Calculated properties

PET-OMAD-S (machine-learned potential) run on rhombohedral ordered HgSe0.25Te0.75 (space group R3m, #160) (remark: without LO-TO splitting) finished: highest zone-center phonon = 160 cm⁻¹
EAM (force field) run on tetragonal Cu1 Fe1 Pd2 (space group P4/mmm, #123), uniaxial strain ε = -1.5% along [001] (remark: without LO-TO splitting) finished: highest zone-center phonon = 247 cm⁻¹
LDA run on hexagonal B2 Ba1 Ir3 (space group P6/mmm, #191) (remark: without LO-TO splitting) finished: highest zone-center phonon = 636 cm⁻¹
HSE06 run on monoclinic Ca3 O6 W1 (space group P21/c, #14), +1.2% biaxial strain parallel to (100) (remark: without LO-TO splitting) finished: highest zone-center phonon = 820 cm⁻¹; vs expt.: unstrained Ca3 O6 W1 (P21/c): highest zone-centre phonon 811 cm⁻¹ (powder, Raman)
HSE12 run on monoclinic Mg2 Pd2 Sc1 (space group C2/m, #12) (remark: without LO-TO splitting) finished: highest zone-center phonon = 277 cm⁻¹
r2SCAN run on tetragonal Al1 Ga1 Lu3 N5 (space group I4mm, #107) (remark: without LO-TO splitting) finished: highest zone-center phonon = 771 cm⁻¹
PBEsol run on rhombohedral Cs1 O8 Rb1 Se2 Sr1 (space group R3m, #160) (remark: without LO-TO splitting) finished: highest zone-center phonon = 885 cm⁻¹
r2SCAN run on orthorhombic Rh5 W3 (space group Amm2, #38), under 3 GPa pressure (remark: without LO-TO splitting) finished: highest zone-center phonon = 252 cm⁻¹
r2SCAN run on Cd4Zn2Se2Te3S (space group P1), +2% biaxial strain in the (100) plane (remark: without LO-TO splitting) finished: highest zone-center phonon = 265 cm⁻¹
LDA run on rhombohedral Hg2 Li2 P1 Sb1 (space group R3m, #160), uniaxial strain ε = -1.5% along [1-100] (remark: without LO-TO splitting) finished: highest zone-center phonon = 329 cm⁻¹
PET-MAD-S 1.6 (machine-learned potential) run on In2B2PSb3 (space group P3m1) (remark: without LO-TO splitting) finished: highest zone-center phonon = 649 cm⁻¹
r2SCAN run on tetragonal ordered Hg0.2Zn0.8S (space group I-4m2, #119) (remark: without LO-TO splitting) finished: highest zone-center phonon = 328 cm⁻¹
PBEsol run on Mg2ZnCdSe4 (space group I-4) (remark: without LO-TO splitting) finished: highest zone-center phonon = 294 cm⁻¹
SevenNet-0 (machine-learned potential) run on tetragonal Co8 Pd1 (space group I4/mmm, #139), +3% biaxial strain parallel to (001) (remark: without LO-TO splitting) finished: highest zone-center phonon = 255 cm⁻¹
r2SCAN run on Be2Cd2ZnHgS6 (space group Cm) (remark: without LO-TO splitting) finished: highest zone-center phonon = 605 cm⁻¹
PBEsol run on tetragonal Cd2 Hg1 La1 Si1 (space group I4mm, #107) (remark: without LO-TO splitting) finished: highest zone-center phonon = 313 cm⁻¹